Task: estimate the PET-OMAD-S+D3(BJ) (machine-learned potential) result for tetradymite-type Sb2SeTe2 (space group R-3m) (-2% biaxial strain in the (11-20) plane).
Answer: volume 27.4 Å3/atom
Experimentally, unstrained Sb2SeTe2 (R-3m) has a volume of 30.32 Å³/atom (302 K, diffraction).

Task: estimate the DFT (r2SCAN) result for rhombohedral silver(I) oxide (Ag2O) (space group R-3m) (ε_biax = +1.2% in the (0001) plane).
Answer: lattice parameter a 3.184 Å, c-axis length 29.55 Å, mass per unit volume 8.900 g/cm³, average nearest-neighbor distance 2.310 Å, shortest O nearest-neighbour distance 2.290 Å and distance from oxygen to the furthest atom in its first coordination sphere 2.350 Å
When unstrained Ag2O (cubic, Pn-3m) is measured, the density is 7.14 g/cm³ (289.65 K).

Task: estimate the DFT-PBEsol result for Ca4Sn2S3O5 (space group Pm) (+1% biaxial strain in the (001) plane, other dimensions held) (remark: doubtful).
Answer: orientationally averaged effective hole mass (harmonic average) 0.780 m0

Q: What does PET-OMat-S+D3(BJ) (machine-learned potential) give for triclinic C17H22B10 (space group P-1) (pressure: 2 GPa)?
A: The volume is 8.1 Å3/atom.
Experiment gives C17H22B10 (P-1) at ambient pressure a volume of 9.63 Å³/atom (293 K, diffraction).

Q: What does DFT-PBEsol give for VMo2NbO8 (space group P2/m) (+1% biaxial strain in the (100) plane, other dimensions held)?
A: The density of electronic states g(E) within roughly 0.4 eV on either side of the Fermi level is 0.588 states/eV per atom, the energy difference ΔE with respect to the unstrained lattice is 3.298 meV atom⁻¹ and the ⟨σ_∥⟩ (tension positive) is 5.345 GPa.

Q: What does DFT (r2SCAN) give for monoclinic As1 Bi1 Ir2 S2 (space group P2_1)?
A: The CBM effective mass is 0.64 m0.

Q: What does DFT (r2SCAN) give for wurtzite beryllium oxide (under uniaxial strain of -2.4% in the [1-100] direction)?
A: The volume is 6.8 Å3/atom.
Experimentally, unstrained BeO (P63mc) has a volume of 6.90 Å³/atom (diffraction).

Q: What does DFT (r2SCAN) give for HfVMo2N2 (space group Amm2) (on the lattice of TiVMo2N2)?
A: The density of electronic states g(E) within roughly 0.2 eV on either side of the Fermi level is 0.539 states/eV per atom.

Q: What does rMS-RPBEl give for cubic Ba2DyBiO6 (barium dysprosium bismuth oxide) (space group Fm-3m) (pressure: 4 GPa)?
A: The density of electronic states g(E) within roughly 0.2 eV on either side of the Fermi level is 0.338 states/eV per atom, the near-E_F spin polarization is -98.28 % and the maximum spin magnetic moment on a single atom is 4.852 Bohr magnetons.

Task: estimate the revPBE0 result for KBrCl6 (space group C2/m) (+4.5% shear strain between [100] and [010]) (remark: doubtful: the step to a band edge, which was taken from another method's bands, may not hold here).
Answer: calculated minimum direct band gap 4.102 eV

Task: estimate the DFT (r2SCAN) result for Pd5Ag2Cu2Sn3 (space group Imm2) (+2.4% uniaxial strain along [001]).
Answer: distance from silver to the furthest atom in its first coordination sphere 3.241 Å and average transverse strain -0.904 %

Q: What does DFT (r2SCAN) give for orthorhombic Ge1 Sc4 Se3 (space group Cmmm)?
A: The volume is 20.7 Å3/atom.